Calculated properties

When 197Au Mössbauer spectroscopy of monoclinic Ba8Ir2Au intermetallic in No. 12 is calculated with r²SCAN, the gold quadrupole splitting Δ is 0.85 mm/s, the electric field gradient (EFG) Vzz at gold nuclei is 7.85 ×10²¹ V/m² and the electric field gradient asymmetry η at the gold nucleus is 0.30.
We ran r²SCAN on SrAuGa in Imm2 and found that its electric field gradient (EFG) Vzz at gold nuclei is 32.9 ×10²¹ V/m², its electric field gradient asymmetry η at the gold nucleus is 0.08, its magnitude of the Au quadrupole coupling constant is 436 MHz and its frequency of the uppermost Au NQR line is 218 MHz.
When 197Au Mössbauer spectroscopy of rhombohedral La2AuAl6Si4 (lanthanum gold aluminum silicide) in No. 166 is calculated with r²SCAN, the gold quadrupole splitting Δ is 0.70 mm/s, the electric field gradient (EFG) Vzz at gold nuclei is 6.62 ×10²¹ V/m² and the electric field gradient asymmetry η at the gold nucleus is 0.00.
When electrons in MoTe2 in P-6m2 is calculated with r2SCAN + spin-orbit coupling (remark: The undoped crystal's own electrons and holes change the coefficient by 10 μV/K or more up to 10¹⁹ per cm³ at 900 K, and the second set's often at heavier doping and lower temperature too. Those values hang on the gap, and on giving electrons and holes the same relaxation time. r2SCAN usually makes a gap too narrow. HSE06 gives these bands a gap of 1.17 eV), the maximum PF/τ at 300 K is 22 ×10¹⁰ W/(m K² s) and the maximum PF/τ at 600 K is 52 ×10¹⁰ W/(m K² s).
When orthorhombic KHg2GaBr4 (potassium mercury gallium bromide) in No. 70 is calculated with r2SCAN+rVV10, the electric field gradient (EFG) Vzz at mercury nuclei is -2.95 ×10²¹ V/m² and the electric field gradient asymmetry η at the mercury nucleus is 0.29.
When hexagonal Zr6PtBi2 intermetallic in No. 189 is calculated with r²SCAN, the electric field gradient (EFG) Vzz at platinum nuclei is 30.0 ×10²¹ V/m², the electric field gradient asymmetry η at the platinum nucleus is 0.00, the electric field gradient (EFG) Vzz at bismuth nuclei is 4.24 ×10²¹ V/m², the magnitude of the Bi quadrupole coupling constant is 43.3 MHz and the frequency of the uppermost Bi NQR line is 7.21 MHz.
When tetragonal MnNi5S (manganese nickel sulfide) in No. 123 is calculated with r2SCAN + spin-orbit coupling, the orbital magnetic moment of manganese with spins along c is 0.014 μB and the m_orb(Mn) for M ∥ a is 0.015 μB.
We ran r²SCAN on UNiSi in Pnma and found that its hull distance is 31 meV/atom, its atomisation energy per atom is 5.48 eV per atom, its electronic density of states at the Fermi level N(EF) is 0.67 per eV per atom, its Sommerfeld parameter γ from the bare DOS at EF is 4.77 mJ/(mol K²), its mass density is 10.64 g/cm^3 and its SOC-corrected formation energy is -0.574 eV per atom.
We ran r²SCAN on tetragonal ordered Mg0.5Cd0.5S in No. 115 and found that its rms thermal displacement of Mg atoms parallel to c at 298 K is 0.120 Å, its root-mean-square displacement of magnesium perpendicular to the c axis at 298 K is 0.114 Å, its rms thermal displacement of Cd atoms parallel to c at 298 K is 0.130 Å, its root-mean-square displacement of cadmium perpendicular to the c axis at 298 K is 0.129 Å and its root-mean-square displacement of sulfur perpendicular to the c axis at 298 K is 0.111 Å.
When Nb at the Hf position in triclinic ordered Hf0.75Zr0.25O2 in No. 1 (site 1a at 0 0.5 0.44, in the growth that favours it most) is calculated with r2SCAN with HSE06 band edges, the formation energy for EF in the middle of the band gap is -0.55 eV.
We ran r2SCAN+U on triclinic Mn2FeWO6 (manganese iron tungsten oxide) in No. 1 and found that its rms displacement of Mn along the a axis at 298 K is 0.081 Å, its r.m.s. amplitude of vibration of manganese parallel to the b axis at 298 K is 0.083 Å, its rms thermal displacement of Mn atoms parallel to c at 298 K is 0.097 Å, its rms displacement of Fe along the a axis at 298 K is 0.073 Å, its r.m.s. amplitude of vibration of iron parallel to the b axis at 298 K is 0.076 Å and its rms thermal displacement of Fe atoms parallel to c at 298 K is 0.085 Å.
When 193Ir Mössbauer spectroscopy of monoclinic RhIrP6 (rhodium iridium phosphide) in No. 12 is calculated with r²SCAN, the iridium quadrupole splitting Δ is -0.63 mm/s, the electric field gradient (EFG) Vzz at iridium nuclei is -4.06 ×10²¹ V/m² and the electric field gradient asymmetry η at the iridium nucleus is 0.23.
We ran r2SCAN+U on FeAs3O9 in Cc and found that its rms displacement of O along the a axis at 298 K is 0.105 Å, its r.m.s. amplitude of vibration of oxygen parallel to the b axis at 298 K is 0.118 Å and its rms thermal displacement of O atoms parallel to c at 298 K is 0.110 Å.
We ran r2SCAN+rVV10 on orthorhombic SO2 (sulfurous anhydride) in No. 41 and found that its root-mean-square displacement of S along one axis at 298 K is 0.188 Å and its root-mean-square displacement of O along one axis at 298 K is 0.218 Å.
We ran G0W0@r2SCAN on monoclinic LaVO4 (lanthanum orthovanadate) in No. 14 (on the r2SCAN structure) and found that its theoretical E_gap is 5.49 eV. Experiment gives it a band gap of 3.4 eV (monoclinic monazite, powder, 300 K, diffuse reflectance).
We ran r²SCAN on tetragonal Ti4MoCo3 intermetallic in No. 123 and found that its C44 is 66.1 GPa.